Computed values

With mBEEF, we obtain for Cr on the Ga site in zincblende gallium(III) nitride (with 12.5% chromium) a net magnetic moment of the simulation cell (spin only) of 3 μB and a maximum site-projected spin moment of 2.891 μB.

Calculations on tetragonal ZrTiAg [P4/nmm, tetragonal] with HSE yield a B0 of 114 GPa.

Calculations on the (11-20) surface of SrCaAg2As2 [P-3m1] (8.9 Å film) with r²SCAN+rVV10 yield an electron affinity (EA) of 3.4 eV.

With rVV10, we obtain for a 2D slab of trigonal Ag2TeI6 [P-31m, trigonal] (2 monolayers) an ionization potential (IP) of 5.8 eV.

Experiment gives CoPt (P4/mmm) an ordered moment of 1.7 μB (for Co, on a powder). With DFT-LDA, we obtain for fct CoPt an average DOS within approximately ±0.4 eV of the Fermi level of 1.298 states/eV per atom, a spin polarization near the Fermi level of -50.26 % and a maximum site-projected spin moment of 1.780 μB.

With HSE, we obtain for a (110) film of BaY2Ag3 (about 8 Å thick (on the ordered crystal's own axes), with Eu for the outermost Ba) an average DOS within approximately ±0.2 eV of the Fermi level of 0.669 states/eV per atom, a spin polarization near the Fermi level of 8.01 % and a maximum site-projected spin moment of 7.091 μB.

Calculations on the (0001) surface plane of hexagonal Au2Bi3 [P6_3/mmc, hexagonal] (d_slab = 6.7 Å) with rMGGAC (remark: doubtful) yield an average DOS within approximately ±0.2 eV of the Fermi level of 0.798 states/eV per atom.

Calculations on a (100) film of Ta6Ru5Rh (about 12 Å thick ({110} on the underlying tetragonal axes), with Co for the outermost Ru) with HSE yield a work function Φ of 4.2 eV.

With r²SCAN, we obtain for a slab model of the (110) surface of Zr2MnRh (roughly 11 angstroms thick) a net magnetic moment μ of 0.4 μ_B/atom.

Calculations on MgLa2IrRh2Ga4 [I212121] with r²SCAN yield an average volume per atom of 20 A^3/atom.

With r²SCAN, we obtain for orthorhombic HfV2Ta6C6 [Immm, orthorhombic] a ΔHf of -0.6 eV per atom.

With r²SCAN+rVV10, we obtain for a sheet of CBiO3 [R-3m] (2 layers) an ionization potential (IP) of 5.6 eV.

With HISS, we obtain for the (100) surface plane of orthorhombic ZrTiAs2Te2 [Imm2, orthorhombic] (d_slab = 5.4 Å) (remark: doubtful: it includes the strain energy of another functional's geometry) a surface formation energy of 0.9 J/m^2.

Calculations on rhombohedral La8SbAs4S3 [R-3m, rhombohedral] with MACE-MPA-0 (machine-learned potential) yield a single-crystal elastic constant C44 of 51.69 GPa, a highest Γ-point phonon frequency of the simulation cell of 198.9 cm^-1, an excess enthalpy over a mechanical mixture of R-3m La8As5S3 and R-3m La8Sb5S3 of 11.10 meV atom⁻¹, a Poisson's ratio (Voigt–Reuss–Hill average) of 0.257, a longitudinal acoustic velocity (polycrystalline average) of 4.489 km s⁻¹ and a S-wave velocity of the polycrystalline material of 2.567 km s⁻¹.

Calculations on the (010) surface plane of orthorhombic RuCo5Al6 [Cmmm, orthorhombic] (d_slab = 18.1 Å) with GGA-PBEsol yield a surface formation energy of 2.6 J/m^2.

Calculations on Ag on the Zn site in tetragonal Y2Pd4ZnSi3 [P-4m2, tetragonal] (site fraction 1/4) with HSE (remark: doubtful: it includes the strain energy of another functional's geometry) yield a substitution energy of 1.1 eV.

Calculations on a sheet of Sn2O3 with r²SCAN+D3(BJ)-ATM yield an ionization potential (IP) of 5.6 eV.

Calculations on a slab model of the (11-20) surface of ScCuO2 (roughly 10 angstroms thick) with HSE yield an electron affinity (EA) of 1.4 eV.

With r²SCAN, we obtain for the (010) surface plane of orthorhombic NbWMo2 [Immm, orthorhombic] (d_slab = 9.0 Å) an average nearest-neighbor distance of 2.697 Å, an extent of the slab's atomic coordinates along the surface normal of 6.817 Å and a shortest interatomic contact of 2.662 Å.

Calculations on a neutral Mg-on-Au antisite in monoclinic KMgAuSe2 [P2/c, monoclinic] (supercell of 30 atoms) with HSE yield a theoretical widest band gap in the vicinity of the Fermi level of 1.783 eV and a theoretical energy of the lowest unoccupied state relative to the highest occupied state of 0.000 eV.

Calculations on hexagonal perovskite barium nickelate with evGW0@r²SCAN yield a theoretical widest band gap in the vicinity of the Fermi level of 3.578 eV and a theoretical energy of the lowest unoccupied state relative to the highest occupied state of 3.578 eV.

Calculations on Br substituting for Cl (site 1 of 2) in RbICl6 [C2/m] (1 in 24) with GGA-PBEsol yield a substitution energy of 0.2 eV.

Calculations on trigonal ScHf3C2S2 [P3m1, trigonal] with MACE-MPA-0 (machine-learned potential) (remark: without LO-TO splitting) yield a highest-frequency Γ mode without LO–TO splitting of 468 cm^-1.

Calculations on Fe3Co3Ni [R3m] with GGA-PBEsol yield a net magnetic moment μ of 1.8 μ_B/atom.

Calculations on rhombohedral LiAgPb2Cl6 [R3, rhombohedral] with HSE yield a theoretical widest band gap in the vicinity of the Fermi level of 4.702 eV and a theoretical energy of the lowest unoccupied state relative to the highest occupied state of 4.702 eV.

With r²SCAN, we obtain for Sn substituting for Nb in Ti2NbB4 [Immm] (1 in 5) an a of 3.067 Å, a lattice parameter b of 3.345 Å, a lattice parameter c of 13.73 Å, an average of the 12 shortest interatomic distances from the doping site of 2.518 Å and a relative variation of the volume per atom of 1.312 %.

As measured, bulk TiSi (Pnma) has a band gap of 0 eV (metallic, no gap). Calculations on the (010) surface of TiSi [Cmcm] (4.7 Å film) with HSE yield a theoretical band-gap energy of 0.0 eV.

With HISS, we obtain for Zr substituting for Ti in TiWNiCu [P4mm] (25% Zr) (remark: doubtful: the cells may differ in a second way, such as a distortion that only some of them made, so their differences needn't come from the stated change) an average DOS within approximately ±0.4 eV of the Fermi level of 0.433 states/eV per atom, a spin polarization near the Fermi level of 8.95 %, a net magnetic moment of the simulation cell (spin only) of 5.415 μB and a maximum site-projected spin moment of 0.893 μB.

With rev-vdW-DF2, we obtain for monoclinic Bi4Se3SCl4 [Pm, monoclinic] a reciprocal of the direction-averaged inverse hole effective mass of 2.437 m0.

Calculations on As on the Se site in trigonal ordered PtS1.6Se0.4 [P-3m1, trigonal] (site fraction 1/6) with r²SCAN (remark: doubtful: it includes the strain energy of another functional's geometry) yield a substitution energy of 0.8 eV.

Calculations on the (100) surface plane of monoclinic MgSnFeF6 [C2, monoclinic] (d_slab = 7.9 Å) with HSE yield a theoretical band-gap energy of 3.8 eV.

With GGA-PBEsol, we obtain for CaAg2Se2 [P-3m1] a ΘD (elastic) of 234.2 K.